Computed values

Crystal, Symmetry, System, Method, Remark, Result, lab value
Mg7HgCd8Te4Se12, P1, -, HSEsol, -, volume 28.5 Å³ per atom, -
Sc2MgHf, R-3m, -, r2SCAN meta-GGA, the magnetic order is undecided, largest atomic moment 0.22 μB; magnetisation 0.00 T; size of the spin polarisation at Fermi level 0.00 %; lead of parallel spins over the best other order -2 meV per magnetic atom, -
Sc5MgAl4, P4/mmm, -, r2SCAN meta-GGA, -, surface energy of the lowest termination of the easiest face 0.87 J/m²; work function of the lowest termination of the easiest face 3.14 eV, -
InSbTe3, R3m, -, HSE06+D3, -, formation energy -0.24 eV per atom, -
Pt4SeS3, P-4m2, (203) face, r2SCAN meta-GGA, may be polar, surface energy 1.00 J/m², -
CoNb4S8, P6_3/mmc, "(0001) face, slab: large", RPBE, -, adsorption energy of OH by RPBE -0.147 eV, -
Mg2P2Se6, R-3, -, G0W0 from r²SCAN (with r²SCAN's spin-orbit coupling added), -, calculated least direct gap by G0W0 with spin-orbit coupling 3.60 eV; calculated excess of the least direct gap over the band gap by G0W0 with spin-orbit coupling 0.00 eV, -
Be8Cd8Sn16BiP31, P1, -, r²SCANh, -, calculated band gap with spin-orbit coupling 1.36 eV; density 4.62 g/cm³; energy above competing phases 43 meV/atom, -
ZrTi2O6, P1, (1-10) face, r2SCAN meta-GGA, -, surface energy 1.26 J/m², -
YZn8In7Al8O32, C2/m, (001) face, r2SCAN meta-GGA, -, surface energy 1.30 J/m², -
Tc5Co2, R-3m, -, r2SCAN meta-GGA, -, magnetic moment 0.77 μB per atom, -
Cu3Se2S, Cmcm, -, r2SCAN meta-GGA, -, volume 18.5 Å³ per atom, -
MnAl2O4 spinel, Fd-3m, neutral O vacancy, r2SCAN meta-GGA, -, change of the net moment by a vacancy 0.00 μB, -
Ir3Ge, I4/mcm, (103) surface, r2SCAN meta-GGA, -, surface energy 2.37 J/m², -
ZrMoN, P4/nmm, Ge at infinite dilution, r2SCAN meta-GGA, -, heat of solution of Ge 1.08 eV; heat of solution of Ge at saturation 1.70 eV; change of volume by one atom of Ge -1.1 Å³, -
4Hc-TaSe2, P63mc, -, vdW-DF-cx, -, volume 21.3 Å³ per atom, volume = 21.75 Å³/atom (diffraction)
Sn2MoO6, P4_2/mnm, (101) face, r2SCAN meta-GGA, -, surface energy 0.54 J/m², -
InSbSe3, Pnma, (001) face, "HSE06, as a correction to r²SCAN+rVV10", -, ionisation energy by HSE06 at the most stable face 5.90 eV; electron affinity by HSE06 4.41 eV, -
MnSi2, P4/mmm, (102) face, r2SCAN meta-GGA, -, surface energy 1.80 J/m², -
La4Ga2O9, P2_1/c, Zr_La defect, the study of a defect in HSE06 (in r²SCAN's lattice), -, "defect's acceptor level by HSE06, above the valence-band top 4.54 eV; defect's deepest level by HSE06, from the nearer band edge 0.84 eV; dopant donor level below the conduction-band bottom, by HSE06 0.84 eV", -
BaLa2CoO5, P4/mbm, -, r2SCAN meta-GGA, -, formation energy -2.92 eV per atom, -
LaRh3Ge2, P6/mmm, (20-21) surface, r²SCAN+rVV10, -, surface energy 1.69 J/m², -
Gd2Os, I4/mmm, -, r²SCAN+rVV10, -, magnetic moment 0.00 μB per atom, -
InIrO4, P2/c, -, r²SCAN+rVV10, -, volume 11.7 Å³ per atom, -